Computed values

Q: What does LDA give for ScInN2 (C2/m) (-0.8% uniaxial strain along [001])?
A: The mean electron mass is 0.16 electron masses.

Task: estimate the r2SCAN result for Na₂SO₄-III.
Answer: mean electron mass 0.52 electron masses

Q: What does PBE give for Zr₃Hf₃N₄O₆ (Cm) (remark: doubtful)?
A: The hole mass (harmonic mean over directions) is 1.464 m_e.

Q: What does PBE give for OsRuAs4 (P2/m) (-1.5% uniaxial strain along [001])?
A: The energy relative to the unstrained cell is 4.500 meV/atom and the uniaxial stress, positive in tension is -5.495 GPa.

Q: What does PBEsol give for AlGaInN₃ (P3m1) (uniaxial strain ε = +2.4% along [11-20])?
A: The mean electron mass is 0.14 electron masses.

Q: What does LDA give for delta-WN (P-6m2) (+3% biaxial strain in the (0001) plane)?
A: The volume is 10.3 Å³ per atom.
Experiment gives unstrained WN (P-6m2) a volume of 10.23 Å³/atom (diffraction).

Task: estimate the PBE+U result for Gd4HfSb9 (P4/n).
Answer: lattice constant a 9.320 Å and lattice constant c 9.191 Å

Q: What does SevenNet-l3i5 (machine-learned potential) give for Hf₂InY₂N₅ (R-3m)?
A: The lowest optical phonon at the zone centre (negative if imaginary) is -41.35 cm⁻¹.

Task: estimate the r2SCAN result for zinc blende GaP (F-43m).
Answer: calculated band gap 1.87 eV
When GaP (F-43m) is measured, the band gap is 2.26 eV (300 K).

Q: What does PBEsol give for Ni₃TeO₆ (R3) (+1% isotropic strain within the (0001) plane)?
A: The calculated band gap is 0.22 eV.
Measurements on unstrained Ni3TeO6 (R3) find a band gap of 2.6 eV (single crystal, optical transmittance).

Q: What does r²SCAN+rVV10 give for Mo4S2SeTe5 (Pm)?
A: The calculated smallest direct gap is 0.946 eV.

Task: estimate the PBE+D3(BJ) result for PtZrS₄ (P2/c).
Answer: density 5.708 g/cm³ and mean distance to the nearest neighbour 2.440 Å